{"formula": "rhombohedral LaScAl₂O₆", "sg": "R32", "xc": "LAK", "computed smallest direct gap [eV]": 4.312}
{"formula": "PbV2O6", "sg": "Pnma", "case": "+2.4% shear strain between [001] and [010]", "expt.": "unstrained PbV2O6 (Pnma): band gap 2.6 eV", "xc": "hybrid DFT (HSE06)", "computed smallest direct gap [eV]": 3.257}
{"formula": "monoclinic Sr₂PtSeO₆", "sg": "C2/m", "xc": "GW (G0W0@PBE)", "computed smallest direct gap [eV]": 4.178}
{"formula": "Cu2CdSnO4", "sg": "C2/m", "case": "-2% biaxial strain in the (001) plane", "xc": "DFT (PBEsol)", "computed smallest direct gap [eV]": 0.542}